formula; symmetry; system; functional; remark; result; lab value
monoclinic Cd1 Ga2 Se2 Te2; C2, no. 5; point defect Bi(Te), 1 out of 10; PBEsol; doubtful; theoretical largest gap near EF 0.556 eV; -
SnGe14Si; R3m; -; HSE06; -; "theoretical largest gap near EF 0.251 eV; theoretical HOMO-LUMO gap 0.251 eV"; -
triclinic Cd5 Hg1 S4 Te2; P1, no. 1; neutral point defect v(Te) (next to 3 Cd and 1 Hg), 24-atom simulation cell; r²SCAN50; -; "theoretical largest gap near EF 3.822 eV; theoretical HOMO-LUMO gap 3.822 eV"; -
2H-MoSe2; -; -; HISS; -; "theoretical largest gap near EF 1.459 eV; theoretical HOMO-LUMO gap 1.459 eV"; band gap 1.1 eV (layer-type)
Rb3SbF6; R3; Sn substituting for Sb, 1 in 4; HSE06; doubtful; theoretical largest gap near EF 2.600 eV; -
orthorhombic Al1 Ga3 Sb4; C222_1, no. 20; -; HSE06; -; "theoretical largest gap near EF 1.023 eV; theoretical HOMO-LUMO gap 1.023 eV"; -
triclinic Li4 Mo1 O5; P-1, no. 2; -; AM05; -; "theoretical largest gap near EF 2.925 eV; theoretical HOMO-LUMO gap 2.925 eV"; -
tetragonal Pb1 S5 Sn4; I4, no. 79; neutral point defect S(Sn), 30-atom simulation cell; HSE06; doubtful: the cells may differ in a second way, such as a distortion that only some of them made, so their differences needn't come from the stated change; "theoretical largest gap near EF 0.637 eV; theoretical HOMO-LUMO gap 0.637 eV"; -
chalcopyrite ZnSiP2; I-42d; Sb substituting for Zn, 1 in 10; PBEsol; -; "theoretical largest gap near EF 0.594 eV; theoretical HOMO-LUMO gap 0.000 eV"; ZnSiP2 (chalcopyrite, I-42d): band gap 2.1 eV (earlier experiments on single crystals)
monoclinic Br3 Nb1 Te1; P2/c, no. 13; neutral point defect Nb(Te), 40-atom simulation cell; HSE06+D3(BJ); doubtful; "theoretical largest gap near EF 0.944 eV; theoretical HOMO-LUMO gap 0.944 eV"; -
trigonal Ba1 Bi2 O6; P-31m, no. 162; -; DD-r²SCANH; -; "theoretical largest gap near EF 3.784 eV; theoretical HOMO-LUMO gap 3.784 eV"; optical gap 2.6 eV (diffuse reflectance)
BiGaTeO6; P312; Ge substituting for Ga, 1 in 6; PBEsol; -; "theoretical largest gap near EF 2.051 eV; theoretical HOMO-LUMO gap 0.000 eV"; undoped BiGaTeO6 (P312): band gap 3.49 eV (298 K, UV-vis diffuse reflectance)
tetragonal Rb1 Sb1 Sr1; P4/nmm, no. 129; -; GW (G0W0@r²SCAN); -; "theoretical largest gap near EF 2.007 eV; theoretical HOMO-LUMO gap 2.007 eV"; -
cubic F6 Mg1 Tl2 Zn1; Fm-3m, no. 225; point defect Ga(Zn), 1 out of 4; r²SCAN+rVV10; -; "theoretical largest gap near EF 4.253 eV; theoretical HOMO-LUMO gap 0.000 eV"; -
monoclinic Al1 In3 P3 Sb1; Pm, no. 6; point defect Bi(Sb), 1 out of 4; HSE06; -; "theoretical largest gap near EF 0.410 eV; theoretical HOMO-LUMO gap 0.410 eV"; -
CaZnAsH; R-3m; neutral As-on-Zn antisite, 56-atom cell; HSE06; doubtful; theoretical largest gap near EF 0.582 eV; -